Formula  Space group  System  experiment  Theory  Calculated energy band gap [eV]
α-lithia  -  -  band gap = 8.0 eV  PBEsol+D3(BJ)  4.97
ordered W0.25Mo0.75  Immm, No. 71  -  -  HSE06  0.00
Sc-Cu-Al compound Sc3CuAl2  P4/mmm, No. 123  -  -  PBEsol  0.00
Sb4Se4BrCl3  P3m1, No. 156  -  -  r2SCAN+D4  1.13
manganese diantimonide (MnSb2)  I4/mcm, No. 140  -  -  HISS  0.00
Sn2HfS4Se2  Cm, No. 8  +1.2% isotropic strain within the (001) plane  -  r2SCAN+D3(BJ)  0.73
MgCaLi2Br4Cl2  P1, No. 1  +1% uniaxial strain parallel to [010]  -  HSE06  5.82
Cu2AgPS4  Pmn21, No. 31  +0.8% uniaxial strain parallel to [010]  -  BEEF-vdW  1.14
barium titanium phosphide (BaTiP2)  R-3m, No. 166  lattice parameters set to BaZrP2 values  -  r²SCAN  0.00
barium lutetium oxide (Ba3Lu4O9)  R3, No. 146  -  band gap = 5.64 eV (powder, diffuse reflectance)  r2SCAN0  6.06
zirconium titanium molybdenum nitride (ZrTiMoN3)  P312, No. 149  -  -  mBEEF  0.00
BiKSTe  R3m, No. 160  -  -  evGW@r2SCAN  2.36
titanium niobium selenide (TiNbSe4)  P-3m1, No. 164  -  -  HSE06+D3(BJ)  0.00
SnMgCuAgTe4  I-4, No. 82  -  -  evGW0@r2SCAN  0.66
Ac2Se2Te  P-3m1, No. 164  -  -  DD-RSH-CAM  2.87
sodium thallium sulfide (NaTlS)  P3m1, No. 156  -  -  HSE06  2.14
Mg-Zn-Ga compound MgZnGa  P63/mmc, No. 194  -  -  HSEsol  0.00
gallium(II) telluride (GaTe)  R3m, No. 160  -  GaTe (C2/m): band gap = 1.8 eV (0 K)  LDA  0.25
zinc-blende SiGe  F-43m  +1.2% biaxial strain in the (110) plane  Si0.5Ge0.5 (alloy, amorphous): optical gap = 1.45 eV (film, hydrogenated a-Si,Ge:H, about 50 at.% Ge, glow discharge, Tauc plot)  PBEsol  0.37
SrPt2Hg3  P6/mmm  on the lattice of SrPt2Zn3  -  r²SCAN  0.00
cadmium mercury zinc selenide (CdHg2Zn2Se5)  R3m, No. 160  -  -  HSE06  0.80
AgIF6  Fm-3m, No. 225  -  -  r²SCAN  2.26
ZrTiF4  Pm  -  -  r2SCAN+D3(BJ)  1.48
WTaMo4  Cmmm  -  -  r2SCAN+SOC  0.00